DFT results

* AlGa3In2N6 (space group P31m): HSE06@PBE calculated band gap 2.40 eV
* ZnO (space group F-43m): MACE-MPA-0 (machine-learned potential) volume 12.4 Å³ per atom [experiment: ZnO (P63mc): volume = 11.90 Å³/atom (293 K, diffraction)]
* AlGaO3 (11-20) surface (space group R3c), 9.8-Å-thick slab: PET-OMat-S (machine-learned potential) surface energy 1.55 J/m²
* BaMn2P2 (101) surface (space group I4/mmm), 10.8-Å-thick slab: vdW-DF-C09 (remark: doubtful: it includes the strain energy of another functional's geometry) surface energy 1.65 J/m²
* ordered Mg0.5Hg0.5Se (space group P3m1), Sb incorporated on the Se sublattice (Sb(Se)) (next to 1 Hg and 3 Mg), doped with 12.5% antimony: r2SCAN meta-GGA net spin moment of the cell 0.969 μB, largest spin moment on one atom 0.252 μB
* AuInSn (0001) surface (space group R-3m), 15.3-Å-thick slab: PBE+D3 density of states within about 0.2 eV of the Fermi level 0.417 states/eV per atom
* Al4As6GaIn (space group P3m1): GGA-PBEsol hole mass (harmonic mean over directions) 0.228 m_e, energy of mixing from InGa5As6 and InAl5As6 in the P3m1 structure 0.732 meV/atom
* ordered Zr0.5Ti0.5N (space group R-3m), neutral Zr vacancy defect (Vac(Zr)), 32-atom supercell, referenced to the pure elements: optB88-vdW (remark: doubtful: it includes the strain energy of another functional's geometry) formation energy 2.75 eV
* AlAsGaN (space group P3m1), neutral Al on the Ga site (Al(Ga)), 36-atom supercell, referenced to the pure elements: PET-OMAD-S (machine-learned potential) formation energy -1.08 eV
* lithium iodide, slab cut parallel to the (110) plane, thickness ≈ 11 Å, H substituted for the outermost I: GGA-PBEsol electron affinity 1.34 eV
* BaO6Ru2Sr (space group Amm2), Cl incorporated on the O sublattice (Cl(O)) (site 2 of 4), 1/18 substitution: r2SCAN meta-GGA density of states within about 0.4 eV of the Fermi level 0.267 states/eV per atom, spin polarisation near the Fermi level -42.05 %, largest spin moment on one atom 1.105 μB
* ordered Ge0.875Si0.125 (space group P3m1), neutral Ge vacancy defect (Vac(Ge)) (site 3 of 7), Si-rich limit, 32-atom supercell: MACE-MPA-0 (machine-learned potential) formation energy 2.15 eV